{"formula": "ScNbSi4 (110)", "sg": "No. 22", "case": "4.2 Å thick", "xc": "PBEsol", "theoretical VBM–CBM gap [eV]": 0.0}
{"formula": "In3AsP2", "sg": "No. 9", "xc": "PBEsol", "theoretical VBM–CBM gap [eV]": 0.2}
{"formula": "InGaAlAs3", "sg": "P3m1", "case": "(11-20) surface, 6.2 Å film", "xc": "PBE+D3(BJ)", "theoretical VBM–CBM gap [eV]": 0.3}
{"formula": "ordered GaAlSi0.5Ge0.5O5", "sg": "No. 1", "xc": "PBE+D3(BJ)", "theoretical VBM–CBM gap [eV]": 3.3}
{"formula": "GaAlNAs", "sg": "P3m1", "case": "(11-20) surface, 10.6 Å film", "xc": "PBEsol+D3(BJ)", "theoretical VBM–CBM gap [eV]": 0.3}
{"formula": "β-NaFeO2-type lithium selenoindate", "experiment": "band gap = 2.83 eV (300 K, UV-vis-NIR transmission)", "xc": "rev-vdW-DF2", "theoretical VBM–CBM gap [eV]": 1.6}
{"formula": "GaAl2Sb3 (11-20)", "sg": "No. 156", "case": "8.7 Å thick", "xc": "PBE", "theoretical VBM–CBM gap [eV]": 0.7}
{"formula": "InGaAlP3 (010)", "sg": "No. 44", "case": "8.0 Å thick", "xc": "PBEsol", "theoretical VBM–CBM gap [eV]": 1.2}